Computed values

1. PtS3Se3Sn2 in P3m1: HSE06+D3 computed band gap 1.01 eV
2. Cs2SiF6 in Fm-3m, -1% biaxial strain in the (111) plane: evGW0@PBEsol computed band gap 11.50 eV
3. PdNiF6 in R-3, spins up-down-up-down: r2SCAN0 computed band gap 3.78 eV
4. CNb2 in P-3m1, +2% biaxial strain in the (11-20) plane, other dimensions held: HSEsol computed band gap 0.00 eV; vs expt.: unstrained NbC0.5 (alloy, orthorhombic): band gap = 0 eV (a metal, no gap)
5. AuPd3 in Cmmm, at 4.5 GPa: r2SCAN computed band gap 0.00 eV
6. Ag2Cu3 in I4/mmm: PBEsol computed band gap 0.00 eV
7. ordered Ta0.5Nb0.5CoSi2 in P-4m2: WC computed band gap 0.00 eV
8. C10H10Fe in P21/c, at 4 GPa: HSE06+D3(BJ) computed band gap 4.97 eV
9. Fe2O7P2 in C2/m: GW (G0W0@r2SCAN) (remark: doubtful: this method may have relaxed the cell to another structure than the given one) computed band gap 2.69 eV
10. As2CoU in P4/nmm: HSE06 computed band gap 0.00 eV
11. Mg2MnO6Te in P1, spins up-up-down: PBEsol computed band gap 0.27 eV
12. SbS in C2/m: HSE06+D3(BJ) computed band gap 0.00 eV
13. GeInTe3 in R-3, -3% biaxial strain in the (0001) plane: PBEsol0 computed band gap 1.56 eV
14. Mo3Nb2Ta in P2/m, -0.5% biaxial strain in the (001) plane: r2SCAN computed band gap 0.00 eV
15. ordered Al2Si1.5Ge0.5O7 in R-3m: GW (G0W0@PBE) computed band gap 4.96 eV
16. La4AsTe7 in P-4m2: HSE06 computed band gap 0.00 eV
17. CaO4W in I4_1/a: evGW@r2SCAN computed band gap 7.09 eV
18. Ni2In-type SrF2 in P63/mmc, at 3 GPa: HSE06 computed band gap 8.41 eV
19. BeSe2TeZn2 in P3m1, +2.25% biaxial strain in the (10-10) plane: LDA computed band gap 0.22 eV
20. CaIn2Sb in P4/mmm, on the lattice of CaIn2Bi: PBEsol computed band gap 0.00 eV
21. Pb2Sn2S3Te in Cm: HSE06 computed band gap 0.29 eV
22. MgCdSe2 in P-4m2: AM05 computed band gap 1.46 eV
23. Ga2GeN in P6_3/mmc, at 6 GPa: LDA (VWN) computed band gap 0.00 eV
24. HfMo3N6Ti2 in P3m1: PBEsol computed band gap 0.00 eV
25. Ge3Sc2Se3Te3 in R3m: HSE06 computed band gap 0.00 eV
26. Al3CN5Ti3 in P3m1: HSE12s computed band gap 0.00 eV
27. F5FeRb2 in P4/mmm, +1.5% uniaxial strain along [001]: HSE06 (remark: doubtful: two programs disagree under PBEsol) computed band gap 4.74 eV
28. Hf3TiS8, sheet: HSE06 computed band gap 1.60 eV
29. S7TeW3Zr in P3m1, +1.6% biaxial strain in the (0001) plane, other dimensions held: HSE06+D3(BJ) computed band gap 0.00 eV
30. ordered Mg0.5Zn0.5PbS2 in I-4: PBEsol0 (remark: doubtful: the cell's symmetry or starting geometry may have kept it from a lower structure) computed band gap 2.25 eV
31. Rh2SnU2 in P4/mbm: LDA computed band gap 0.00 eV; vs expt.: band gap = 0 eV (metallic, no gap)
32. C3H6N8 in P-1, at 2 GPa: DD-RSH-CAM computed band gap 6.89 eV